Computed values

Compound, Symmetry, Case, Theory, Volume per atom [Å3/atom], measured
A15 V3Ge, Pm-3n, uniaxially strained by +1.2% along [110], HISS, 13.0, unstrained V3Ge (Pm-3n): volume = 13.69 Å³/atom (diffraction)